CuGa$_{2}$Y (R$\bar{3}$m)
functional: r2SCAN
volume: 18.6 Å³ per atom

Ca$_{2}$LaSr$_{3}$Te$_{6}$ (C2/m)
functional: r2SCAN+rVV10
volume: 34.6 Å³ per atom

Mg2HfIn4 (Cmmm)
functional: r2SCAN
volume: 24.0 Å³ per atom

CoPt$_{3}$ (Pmmm)
functional: r2SCAN
volume: 14.4 Å³ per atom
lab value: CoPt3 (Pm-3m): volume 14.06 Å³/atom (diffraction)

AgAu$_{4}$Cu$_{2}$ (Pbam)
functional: r2SCAN
volume: 16.6 Å³ per atom

EuNiO$_{6}$SrW (F$\bar{4}$3m)
functional: r2SCAN+U
volume: 12.3 Å³ per atom

RhSb$_{2}$Zr$_{6}$ (P$\bar{6}$2m)
functional: r2SCAN
volume: 21.8 Å³ per atom

CsHgI$_{6}$Sc (C2)
functional: r2SCAN+rVV10
volume: 46.0 Å³ per atom

As$_{2}$ScZr (R$\bar{3}$m)
functional: r2SCAN
volume: 20.3 Å³ per atom

KNiPuSe$_{3}$ (P2$_{1}$/m)
functional: r2SCAN+rVV10
volume: 27.3 Å³ per atom

ThY$_{2}$ (R$\bar{3}$m)
functional: r2SCAN
volume: 32.5 Å³ per atom

Na2SnGeP2 (P3m1)
functional: r2SCAN+rVV10
volume: 23.2 Å³ per atom

Cs$_{3}$MnO$_{4}$ (Imm2)
functional: r2SCAN+U
volume: 23.4 Å³ per atom

Au$_{4}$CuYZn$_{2}$ (R$\bar{3}$m)
functional: r2SCAN
volume: 17.7 Å³ per atom

B$_{4}$Ir$_{3}$Sc (P6$_{3}$/m)
functional: r2SCAN
volume: 10.8 Å³ per atom
lab value: volume 10.69 Å³/atom (diffraction)

Al$_{3}$NiSc$_{3}$Si$_{2}$ (P$\bar{6}$2m)
functional: r2SCAN
volume: 16.4 Å³ per atom

Ce$_{3}$Cl$_{3}$NbO$_{6}$ (P6$_{3}$/m)
functional: r2SCAN+U
volume: 15.5 Å³ per atom

BiCaRb (P4/nmm)
functional: r2SCAN+rVV10
volume: 42.0 Å³ per atom

Ba2BiCu3O6 (P4/mmm)
functional: r2SCAN+U
volume: 15.1 Å³ per atom

AcCs$_{3}$O$_{8}$P$_{2}$ (P2$_{1}$/m)
functional: r2SCAN
volume: 17.9 Å³ per atom

ordered Na$_{1.5}$Li$_{0.5}$NpO$_{3}$ (C2/m)
functional: r2SCAN+U
volume: 13.7 Å³ per atom

Ga$_{4}$LaNiPd$_{2}$ (R$\bar{3}$m)
functional: r2SCAN
volume: 17.4 Å³ per atom

Al$_{4}$AuCa (Cmcm)
functional: r2SCAN
volume: 19.2 Å³ per atom

SnTe$_{3}$Th (P2$_{1}$/m)
functional: r2SCAN+rVV10
volume: 33.8 Å³ per atom